Simulation summary

DFT-PBEsol gives monoclinic Bi₂GaScS₆ [#6] an a-axis lattice constant of 6.200 Å, a cell parameter along the b axis of 3.770 Å, a lattice parameter c of 10.59 Å, a theoretical density of 5.014 g/cc, a mean nearest-neighbor separation of 2.544 Å and a cell angle beta (conventional cell) of 104.1 degrees. DFT-r2SCAN gives hexagonal ZnIrLa [#187] (ε_[11̄00] = +0.8%, uniaxial) an a-axis lattice constant of 4.350 Å, a lattice parameter c of 4.057 Å, a theoretical density of 9.984 g/cc, a mean nearest-neighbor separation of 2.731 Å, a minimum first-shell coordination distance d_min of Ir of 2.498 Å and a longest Ir bond length in the first coordination shell of 2.503 Å. DFT-r2SCAN predicts that trigonal Zn₂BeTe₃ [#156] has an a-axis lattice constant of 4.219 Å, a lattice parameter c of 10.35 Å, a theoretical density of 5.436 g/cc and a mean nearest-neighbor separation of 2.546 Å. As measured, ZnAs (Pbca) has a = 5.677, b = 7.28, c = 7.559 Å (X-ray diffraction, on the paper's own axes). DFT-r2SCAN gives orthorhombic ZnAs (ε_[010] = -1.6%, uniaxial) an a-axis lattice constant of 5.706 Å, a cell parameter along the b axis of 7.125 Å, a lattice parameter c of 7.585 Å, a theoretical density of 6.044 g/cc, a mean nearest-neighbor separation of 2.438 Å and a minimum first-shell coordination distance d_min of As of 2.424 Å. DFT-PBEsol predicts that monoclinic VSrO₂ [#12] has an a-axis lattice constant of 5.604 Å, a cell parameter along the b axis of 3.313 Å, a lattice parameter c of 5.603 Å, a theoretical density of 5.796 g/cc, a mean nearest-neighbor separation of 2.230 Å and a cell angle beta (conventional cell) of 110.0 degrees. DFT-r2SCAN gives rhombohedral AlGaN₂ [#160] (ε_[112̄0] = +0.5%, uniaxial) an a-axis lattice constant of 3.137 Å, a lattice parameter c of 15.36 Å, a theoretical density of 4.729 g/cc, a mean nearest-neighbor separation of 1.902 Å, a minimum first-shell coordination distance d_min of N of 1.883 Å and a longest N bond length in the first coordination shell of 1.962 Å. DFT-r2SCAN predicts that orthorhombic Al₂GaAs₂Sb [#44] has an a-axis lattice constant of 4.128 Å, a cell parameter along the b axis of 12.38 Å, a lattice parameter c of 5.827 Å, a theoretical density of 4.408 g/cc, a mean nearest-neighbor separation of 2.488 Å and a minimum first-shell coordination distance d_min of Al of 2.462 Å. DFT-r2SCAN gives ScInGa2N4 [P3m1] (at 4.5 GPa) an a-axis lattice constant of 3.327 Å, a lattice parameter c of 10.77 Å, a theoretical density of 5.714 g/cc, a mean nearest-neighbor separation of 1.989 Å, a minimum first-shell coordination distance d_min of Ga of 1.924 Å and a longest Ga bond length in the first coordination shell of 2.006 Å. DFT-r2SCAN gives Ti2CuAg3 [P-6m2] (+1.5% biaxial strain in the (11-20) plane) an a-axis lattice constant of 4.594 Å, a lattice parameter c of 5.406 Å, a theoretical density of 8.234 g/cc, a mean nearest-neighbor separation of 2.608 Å, a minimum first-shell coordination distance d_min of Cu of 2.625 Å and a longest Cu bond length in the first coordination shell of 2.997 Å. DFT-r2SCAN predicts that Hf2Zr2O [P4/mmm] has an a-axis lattice constant of 4.559 Å, a lattice parameter c of 4.451 Å, a theoretical density of 9.971 g/cc and a mean nearest-neighbor separation of 2.439 Å. r2SCAN+D3(BJ) predicts that monoclinic GaIn₃Te₂SeS [#8] has an a-axis lattice constant of 17.90 Å, a cell parameter along the b axis of 4.061 Å, a lattice parameter c of 7.022 Å, a theoretical density of 5.158 g/cc, a mean nearest-neighbor separation of 2.596 Å and a cell angle beta (conventional cell) of 100.1 degrees. DFT-HSE06 predicts that Ag2Ga2S3Te [C2] (-1.5% biaxial strain in the (010) plane) has an a-axis lattice constant of 12.00 Å, a cell parameter along the b axis of 5.945 Å, a lattice parameter c of 5.956 Å, a theoretical density of 5.105 g/cc, a mean nearest-neighbor separation of 2.394 Å and a minimum first-shell coordination distance d_min of Ag of 2.545 Å. DFT-r2SCAN predicts that tetragonal WTa₃ [#123] has an a-axis lattice constant of 4.620 Å, a lattice parameter c of 3.269 Å, a theoretical density of 17.29 g/cc and a mean nearest-neighbor separation of 2.830 Å. DFT-r2SCAN gives tetragonal InZnY₂ [#123] an a-axis lattice constant of 3.635 Å, a lattice parameter c of 7.417 Å, a theoretical density of 6.067 g/cc, a mean nearest-neighbor separation of 3.133 Å, a minimum first-shell coordination distance d_min of Y of 3.095 Å and a longest Y bond length in the first coordination shell of 3.970 Å. DFT-r2SCAN gives tetragonal Zn₂CdS₃ [#119] ((001) in-plane biaxial strain of +2.25%) an a-axis lattice constant of 3.990 Å, a lattice parameter c of 16.35 Å, a theoretical density of 4.330 g/cc, a mean nearest-neighbor separation of 2.389 Å, a minimum first-shell coordination distance d_min of Cd of 2.533 Å and a longest Cd bond length in the first coordination shell of 2.533 Å. DFT-r2SCAN gives trigonal AlInScN₃ [#156] an a-axis lattice constant of 3.129 Å, a lattice parameter c of 7.645 Å, a theoretical density of 5.860 g/cc, a mean nearest-neighbor separation of 2.178 Å, a minimum first-shell coordination distance d_min of Al of 2.112 Å and a longest Al bond length in the first coordination shell of 2.131 Å. DFT-r2SCAN predicts that Sr2Zn3 [P-3m1] has an a-axis lattice constant of 4.333 Å, a lattice parameter c of 9.140 Å, a theoretical density of 4.149 g/cc and a mean nearest-neighbor separation of 2.832 Å. DFT-r2SCAN gives hexagonal AlPdTi [#194] ((0001) in-plane biaxial strain of +2%) an a-axis lattice constant of 4.543 Å, a lattice parameter c of 5.215 Å, a theoretical density of 6.460 g/cc, a mean nearest-neighbor separation of 2.608 Å, a minimum first-shell coordination distance d_min of Pd of 2.608 Å and a longest Pd bond length in the first coordination shell of 2.929 Å. DFT-PBEsol predicts that orthorhombic VNbO₅ [#62] has an a-axis lattice constant of 11.90 Å, a cell parameter along the b axis of 5.551 Å, a lattice parameter c of 6.981 Å, a theoretical density of 3.225 g/cc and a mean nearest-neighbor separation of 1.758 Å. DFT-r2SCAN gives tetragonal RuY₂Ca [#123] an a-axis lattice constant of 3.450 Å, a lattice parameter c of 9.594 Å, a theoretical density of 4.638 g/cc and a mean nearest-neighbor separation of 3.062 Å. DFT-r2SCAN gives tetragonal PdPtNi₂ [#123] an a-axis lattice constant of 3.829 Å, a lattice parameter c of 3.548 Å, a theoretical density of 13.37 g/cc and a mean nearest-neighbor separation of 2.610 Å. HSE06+D3 predicts that monoclinic GaInSSe [#6] has an a-axis lattice constant of 6.634 Å, a cell parameter along the b axis of 3.809 Å, a lattice parameter c of 8.543 Å, a theoretical density of 4.727 g/cc, a mean nearest-neighbor separation of 2.446 Å and a cell angle beta (conventional cell) of 105.9 degrees. r2SCAN+D3(BJ) predicts that trigonal PbHfSe₃Te [#156] has an a-axis lattice constant of 3.903 Å, a lattice parameter c of 12.73 Å, a theoretical density of 7.418 g/cc, a mean nearest-neighbor separation of 2.776 Å, a minimum first-shell coordination distance d_min of Se of 2.672 Å and a longest Se bond length in the first coordination shell of 2.806 Å. When unstrained MgSiAs2 (I-42d) is measured, a = 5.908, c = 10.6 Å. DFT-r2SCAN predicts that chalcopyrite MgSiAs2 [I-42d] (-3% biaxial strain in the (110) plane) has an a-axis lattice constant of 5.906 Å, a lattice parameter c of 10.38 Å, a theoretical density of 3.717 g/cc, a mean nearest-neighbor separation of 2.391 Å, a minimum first-shell coordination distance d_min of As of 2.329 Å and a longest As bond length in the first coordination shell of 2.610 Å.